{"compound": "Dy2Pd2Pb", "space_group": "P4/mbm", "expt.": "volume 21.96 Å³/atom (diffraction)", "method": "DFT-r2SCAN", "volume [Å³ per atom]": 22.2}
{"compound": "CuSn2P2", "space_group": "R-3m", "method": "DFT-PBE", "volume [Å³ per atom]": 21.4}
{"compound": "manganese(III) oxyhydroxide", "space_group": "P21", "expt.": "MnO(OH) (Pnma): volume 8.72 Å³/atom (diffraction)", "method": "r2SCAN+U+rVV10", "volume [Å³ per atom]": 8.3}
{"compound": "RbTl2NbO4", "space_group": "Imm2", "method": "r2SCAN+rVV10", "volume [Å³ per atom]": 21.9}
{"compound": "Mg3CdS4", "space_group": "P-43m", "method": "HSEsol", "volume [Å³ per atom]": 22.9}
{"compound": "Cs2AcTe2", "space_group": "R-3m", "method": "optB86b-vdW", "volume [Å³ per atom]": 54.7}
{"compound": "BaGaSn", "space_group": "P3m1", "method": "r2SCAN+rVV10", "volume [Å³ per atom]": 31.4}
{"compound": "BaTh2S4", "space_group": "I-42d", "method": "DFT-r2SCAN", "volume [Å³ per atom]": 24.4}
{"compound": "vanadium(II) bromide", "space_group": "Fd-3m", "method": "r2SCAN+U+rVV10", "volume [Å³ per atom]": 25.5}
{"compound": "WCoP", "space_group": "Pnma", "method": "DFT-PBE", "volume [Å³ per atom]": 12.2}
{"compound": "Cs3P7", "space_group": "R3", "method": "r2SCAN+rVV10", "volume [Å³ per atom]": 34.6}
{"compound": "O3-NaTiO2", "method": "r2SCAN+U+rVV10", "volume [Å³ per atom]": 10.9}